DFT results

Crystal; Space group; Case; Theory; Remark; Result; observed
SrMgGe (strontium magnesium germanide); Pnma, No. 62; -; PBEsol; -; energy of formation -0.57 eV/atom; -
InGa3As4 (indium gallium arsenide); Pm, No. 6; Te_{As} (site 3 of 4), 1 in 16; r²SCAN; -; "lattice constant a 6.761 Å; lattice constant b 4.110 Å; lattice constant c 7.111 Å; mean distance from the doped site to its 4 nearest neighbours 2.756 Å; change in volume per atom 2.388 %"; -
NiBiTe (nickel bismuth telluride); P3m1, No. 156; Sb_{Bi}, 1 in 9; BLYP; -; density of states within about 0.4 eV of the Fermi level 0.463 states/eV per atom; -
Mg4SnTe4Se; Cm; -; vdW-DF2; -; hole mass (harmonic mean over directions) 1.190 m_e; -
GaAs (gallium arsenide); P4_2/mnm, No. 136; -; r²SCAN; -; volume 24.0 Å³/atom; GaAs (F-43m): volume 22.59 Å³/atom (diffraction)
Au4Ag5In; C2/m; (100) surface, 14.5 Å film; WC; -; density of states within about 0.2 eV of the Fermi level 0.286 states/eV per atom; -
InAl4P4As; Imm2, No. 44; V_{P}⁰ (site 2 of 4), 30-atom cell; HSE06; doubtful; "calculated gap between filled and empty levels 0.000 eV; net spin moment of the cell 0.500 μB; largest spin moment on one atom 0.026 μB"; -
Pb5Se2Te3; I4/mmm; -; PBEsol; -; volume 31.5 Å³/atom; -
HfZr2N (hafnium zirconium nitride); R-3m, No. 166; C_{N}, 1 in 7; SevenNet-0 (machine-learned potential); -; substitution energy 1.56 eV; -
Sr2FeTaO6; Fm-3m; neutral O vacancy, 30-atom cell; r2SCAN+rVV10; "not the ground state; doubtful: the run may have ended in a false, metastable or unconverged electronic or spin state"; largest spin moment on one atom 3.860 μB; -
MgLaRhGe2; I-4m2; -; r²SCAN; -; energy of formation -0.78 eV/atom; -
Ti5Mn4Co; P4/mmm; -; r2SCAN+rVV10; doubtful: it includes the strain energy of another functional's geometry; energy of formation -0.23 eV/atom; -
TaRuB (tantalum ruthenium boride); Pmma, No. 51; Nb_{Ta} (11-fold site), 1 in 12; r2SCAN-L; doubtful: the cells may differ in a second way, such as a distortion that only some of them made, so their differences needn't come from the stated change; density of states within about 0.4 eV of the Fermi level 0.485 states/eV per atom; -
intermetallic Pd5AgSn3; P6_3/mcm, No. 193; -; LDA; doubtful: it includes the strain energy of another functional's geometry; energy of formation -0.44 eV/atom; -
(110) intermetallic MgFe4Rh5 surface; P4/mmm, No. 123; 6.3 Å film; HSE03; doubtful: it includes the strain energy of another functional's geometry; surface energy 2.08 J/m2; -
intermetallic CoPt3; Pm-3m, No. 221; Ga_{Pt}, 1 in 24; r²SCAN; -; substitution energy -0.96 eV; -
AgInSe2 (silver indium selenide); R-3m, No. 166; Pt_{In}, 1 in 7; PET-OMat-S (machine-learned potential); -; substitution energy 0.55 eV; -
Mg3Cd3STe5; P3m1, No. 156; Cd_{i}⁰, 48-atom cell, from the pure elements; LDA; doubtful: it includes the strain energy of another functional's geometry; defect formation energy 1.18 eV; -
BaIr2As2 (barium iridium arsenide); I4/mmm, No. 139; (100) face, 8.1 Å film; r2SCAN+D3(BJ)-ATM+SOC; -; density of states within about 0.2 eV of the Fermi level 0.328 states/eV per atom; -
intermetallic Au5CuBi; P4/mmm, No. 123; -; r²SCAN; -; density of states within about 0.4 eV of the Fermi level 0.339 states/eV per atom; -
Mg4RhPd2Au; R-3m; (11-20) surface, 8.9 Å film; PBEsol; -; density of states within about 0.2 eV of the Fermi level 0.416 states/eV per atom; -
Pb2SeO4F2; C2/c; (110) surface, 8.7 Å film; HSE06; -; calculated band gap 5.09 eV; -
Rb2TcCl2I4; C2/m, No. 12; -; r2SCAN-L; doubtful: it includes the strain energy of another functional's geometry; energy of formation -1.10 eV/atom; -
Al2S3 (aluminum sulfide); Cmc2_1, No. 36; -; PET-OMat-S+D3(BJ) (machine-learned potential); -; energy of formation -1.17 eV/atom; Al2S3 (P61): formation enthalpy -172.9 kcal/mol (298 K, combustion microbomb calorimetry)